DFT results

Formula; Symmetry; Case; Functional; Remark; Result; measured
ordered CuIn0.5Ga0.5O2; P2/m; same cell size and shape as Cu2InAlO4; DFT (PBEsol); doubtful; "relative permittivity εr (electronic contribution, averaged over directions) 5.721; directionally averaged long-wavelength refractive index 2.392"; -
glaserite-type K1.5Na0.5SeO4; -; uniaxially strained by +3% along [1-100]; DFT (PBEsol); -; "relative permittivity εr (electronic contribution, averaged over directions) 2.537; directionally averaged long-wavelength refractive index 1.593; wavenumber of the lowest-lying optical phonon at the Brillouin zone centre (negative if imaginary) -25.92 cm-1"; -
C2 Pb1 Si1; P3m1; same cell size and shape as SnSiC2; DFT (PBE); doubtful; "relative permittivity εr (electronic contribution, averaged over directions) 9.382; directionally averaged long-wavelength refractive index 3.063"; -
HfGeO4 (hafnium germanate); Cmmm; same cell size and shape as TiGeO4; DFT (PBE); -; "relative permittivity εr (electronic contribution, averaged over directions) 4.468; directionally averaged long-wavelength refractive index 2.114; wavenumber of the lowest-lying optical phonon at the Brillouin zone centre (negative if imaginary) -49.95 cm-1"; -
TlAlF4 (thallium tetrafluoroaluminate); P4/mmm; uniaxially strained by +1.5% along [001]; DFT (PBEsol); -; relative permittivity εr (electronic contribution, averaged over directions) 2.818; -
BiTeCl (bismuth tellurium chloride); P6_3mc; ε_biax = +3% in the (0001) plane; PBE+D3(BJ); doubtful; "relative permittivity εr (electronic contribution, averaged over directions) 9.720; directionally averaged long-wavelength refractive index 3.118"; -
ordered Ga0.5Al0.5Sb; P-4m2; -; r2SCAN meta-GGA; doubtful; relative permittivity εr (electronic contribution, averaged over directions) 12.53; -
cubic perovskite barium metatitanate; -; -; DFT (PBEsol); -; "relative permittivity εr (electronic contribution, averaged over directions) 6.788; directionally averaged long-wavelength refractive index 2.606; Δn (ne − no) 0.000"; "refractive index = 2.4 (cubic, single crystal, approximate, above Curie point, interferometry); BaTiO3 (P4mm): electronic permittivity = 5.8 (from n squared), size of the birefringence = 0.056 (single crystal, at 546 nm, 298 K)"
InAlP2; P-4m2; +2% biaxial strain in the (001) plane, other dimensions held; DFT (PBEsol); doubtful; "relative permittivity εr (electronic contribution, averaged over directions) 9.902; directionally averaged long-wavelength refractive index 3.147"; InAlP2 (alloy, F-43m): refractive index = 2.9251 (film, at 1735.21 nm, spectroscopic ellipsometry at 1.735 µm)
chalcopyrite NaPN2; -; ε_biax = -1.6% in the (001) plane; DFT-LDA; -; "relative permittivity εr (electronic contribution, averaged over directions) 4.034; directionally averaged long-wavelength refractive index 2.008; Δn (ne − no) 0.010"; -
cadmium scandium sulfide CdSc2S4; Fd-3m; -; DFT (PBEsol); doubtful; "relative permittivity εr (electronic contribution, averaged over directions) 7.668; directionally averaged long-wavelength refractive index 2.769"; -
CaTiO3 (calcium titanium trioxide); P4mm; same cell size and shape as PbTiO3; DFT (PBE); -; "relative permittivity εr (electronic contribution, averaged over directions) 5.325; directionally averaged long-wavelength refractive index 2.308; Δn (ne − no) -0.124"; "unstrained CaTiO3 (Pnma): electronic permittivity = 6 (square of refractive index); unstrained CaTiO3 (perovskite, optically isometric): refractive index = 2.38 (at 589 nm, stabilised by a few per cent calcium aluminate in solid solution); unstrained CaTiO3 (perovskite, orthorhombic, Pnma): size of the birefringence = 0.002 (single crystal, at 589 nm)"
WZ indium monophosphide; -; uniaxially strained by +2% along [0001]; r2SCAN meta-GGA; doubtful; relative permittivity εr (electronic contribution, averaged over directions) 9.527; unstrained InP (F-43m): electronic permittivity = 9.61 (300 K)
ordered Ga0.5Al0.5P0.25As0.75; P-4m2; ε_biax = -0.5% in the (001) plane; r²SCAN+D3(BJ)-ATM; -; "relative permittivity εr (electronic contribution, averaged over directions) 9.315; directionally averaged long-wavelength refractive index 3.052"; -
BN; F-43m; -; PBE+D3(BJ); -; relative permittivity εr (electronic contribution, averaged over directions) 4.593; electronic permittivity = 4.5
ordered In0.5Al0.5N; P3m1; -; DFT (PBEsol); doubtful; "relative permittivity εr (electronic contribution, averaged over directions) 6.413; directionally averaged long-wavelength refractive index 2.532"; -
rock-salt calcium monoselenide; Fm-3m; -; DFT (PBEsol); -; "relative permittivity εr (electronic contribution, averaged over directions) 5.840; directionally averaged long-wavelength refractive index 2.417; Δn (ne − no) 0.000"; electronic permittivity = 5.1 (rock-salt), refractive index = 2.274 (B1, at 589 nm)
BaSe3 (barium triselenide); P-42_1m; uniaxially strained by +1.5% along [100]; DFT (PBEsol); doubtful; "relative permittivity εr (electronic contribution, averaged over directions) 9.496; directionally averaged long-wavelength refractive index 3.082"; -
potassium lanthanum titanium oxide KLaTi2O6; Amm2; -; DFT (PBEsol); -; "relative permittivity εr (electronic contribution, averaged over directions) 6.424; directionally averaged long-wavelength refractive index 2.534"; -
magnesium cadmium telluride MgCd2Te3; P3m1; ε_biax = -1% in the (0001) plane; DFT (PBEsol); doubtful; relative permittivity εr (electronic contribution, averaged over directions) 7.709; -
ordered Mg0.75Hg0.25O; Cmmm; -; DFT (PBE); doubtful; relative permittivity εr (electronic contribution, averaged over directions) 4.756; -
zinc-blende boron monoarsenide; -; -; PBE+D3; -; relative permittivity εr (electronic contribution, averaged over directions) 9.851; -
ordered Mg0.5Zn0.5Te; P3m1; -; DFT (PBEsol); doubtful; relative permittivity εr (electronic contribution, averaged over directions) 7.270; -
Ba1 Br1 Cl1; P4/nmm; -; DFT (PBEsol); -; "relative permittivity εr (electronic contribution, averaged over directions) 3.450; directionally averaged long-wavelength refractive index 1.857; Δn (ne − no) 0.021"; -
CuAu-I Ga0.5Al0.5As; -; -; DFT (PBE); doubtful; relative permittivity εr (electronic contribution, averaged over directions) 12.10; -
indium gallium aluminum nitride In2GaAl3N6; P3m1; under 10 GPa; DFT (PBE); doubtful; "relative permittivity εr (electronic contribution, averaged over directions) 5.793; directionally averaged long-wavelength refractive index 2.407"; -
wurtzite aluminium antimonide; P6_3mc; ε_biax = +0.5% in the (11-20) plane; DFT (PBE); doubtful; "relative permittivity εr (electronic contribution, averaged over directions) 11.88; directionally averaged long-wavelength refractive index 3.447"; "unstrained AlSb (F-43m): electronic permittivity = 10.2 (optical dielectric constant); unstrained AlSb (zincblende, F-43m): refractive index = 3.4 (300 K)"
YSc4InN6; Cm; -; DFT (PBEsol); doubtful; "relative permittivity εr (electronic contribution, averaged over directions) 10.39; directionally averaged long-wavelength refractive index 3.224"; -
periclase (magnesium monoxide); -; -; DFT (PBE); -; relative permittivity εr (electronic contribution, averaged over directions) 3.164; electronic permittivity = 2.95 (table mostly at 300 K)
argutite (germanium(IV) oxide); -; ε_biax = +2% in the (001) plane; DFT (PBEsol); doubtful; "relative permittivity εr (electronic contribution, averaged over directions) 4.794; directionally averaged long-wavelength refractive index 2.189"; "unstrained GeO2 (P42/mnm): electronic permittivity = 4.4 (along c); unstrained GeO2 (tetragonal, rutile, P42/mnm): refractive index = 2.05"
vacancy-ordered double perovskite dipotassium hexabromoplatinate; Fm-3m; ε_biax = +3% in the (001) plane; DFT-LDA; doubtful; "relative permittivity εr (electronic contribution, averaged over directions) 4.935; directionally averaged long-wavelength refractive index 2.221"; -
indium scandium aluminum nitride In3ScAl2N6; P31m; -; DFT (PBE); doubtful; "relative permittivity εr (electronic contribution, averaged over directions) 6.479; directionally averaged long-wavelength refractive index 2.545"; -